compound, space group, case, functional, remark, result, experimental value
CdLaO, P4/nmm, (102)-oriented surface, DFT (r2SCAN), -, work function φ 2.53 eV, -
Bi16La16O47S, P1, -, B3LYP, -, calculated band gap with SOC 4.27 eV; mass per unit volume 6.46 g/cm³, -
ZnCdO2, R-3m, -, DFT (r2SCAN), -, formation enthalpy -1.18 eV atom⁻¹, -
Zr4BiTe3, P-6m2, (20-21)-oriented surface, r2SCAN+D4, -, surface energy σ 0.57 J m⁻², -
Pt3Sn2Sb4, Pm, interstitial C, DFT (r2SCAN), -, binding energy Eb of one inserted C atom -3.97 eV; relaxation volume of one C interstitial 7.0 Å³; difference in total cell magnetic moment (with minus without one interstitial C atom) 0.00 μ_B, -
Bi2Ge3O9, P63/m, -, HSEsol, -, calculated band gap 4.56 eV, -
Cs4TlBi3, Pmm2, -, r2SCAN+rVV10, -, mean atomic volume 50.0 Å³ per atom, -
TmFe4Si2, Pnnm, -, DFT (r2SCAN), 4f moments left out; the magnetic order is undecided, magnetization M 1.29 μ_B/atom, -
Ti5N4, R-3m, -, DFT (r2SCAN), -, formation enthalpy -1.75 eV atom⁻¹, -
Ag2CdGeTe2Se2, C2, -, r2SCAN+rVV10, -, formation enthalpy -0.25 eV atom⁻¹, -
baddeleyite-type NbON, P21/c, -, hybrid DFT (HSE06), -, calculated smallest direct gap 2.88 eV, "NbON (P21/c): optical gap 2.1 eV (at an unstated temperature, on a film)"
Ti3CSb, Cmcm, (010) surface, RPBE, -, ΔE_ads of undissociated H2 at the RPBE level -0.15 eV, -
MnTl2Cl4, I4/mmm, (211)-oriented surface, r2SCAN+rVV10, -, surface energy σ 0.31 J m⁻², -
Zr2N, I41/amd, "(112)-oriented surface, slab: large", "BEEF-vdW, on RPBE's structures", -, BEEF-vdW hydrogen adsorption energy E_ads -1.29 eV, -
InBiO4, P2/c, (111)-oriented surface, DFT (r2SCAN), -, valence band maximum below the vacuum level 6.15 eV, -
YbIn2, P63/mmc, (11-20) surface, r2SCAN+rVV10, -, work function φ 4.17 eV, -
layered perovskite Sr2MoO4, I4/mmm, -, DFT (PBEsol), -, mean atomic volume 13.7 Å³ per atom, -
crednerite (MnCuO2), -, -, DFT (r2SCAN), -, shear modulus 45 GPa; modulus of elasticity 121 GPa, -
AlCo5, P-62m, -, DFT (r2SCAN), -, shear modulus 79 GPa; modulus of elasticity 209 GPa, -
Bi4As2S3, R-3m, (0001)-oriented surface, r2SCAN+rVV10, -, surface energy σ 0.21 J m⁻², -
Rh15MnCo8S32, R-3m, -, DFT (r2SCAN), -, shear modulus 47 GPa; modulus of elasticity 123 GPa, -
IrFe15, Pm-3m, Cl interstitial (Cl(i)), DFT (r2SCAN), -, binding energy Eb of one inserted Cl atom -3.87 eV; relaxation volume of one Cl interstitial 24.1 Å³; difference in total cell magnetic moment (with minus without one interstitial Cl atom) 1.21 μ_B, -
Zn2V3O8, P31c, -, r2SCAN+U, the magnetic order is undecided, largest local moment 0.77 μ_B; μ_0M_s 0.25 T; energetic preference for ferromagnetism over the lowest-lying alternative ordering 0.0 meV per magnetic atom, -
Sc6Sb5Te, C2/m, O interstitial (O(i)), r2SCAN+rVV10, -, binding energy Eb of one inserted O atom 2.64 eV; relaxation volume of one O interstitial 11.3 Å³; difference in total cell magnetic moment (with minus without one interstitial O atom) 0.00 μ_B, -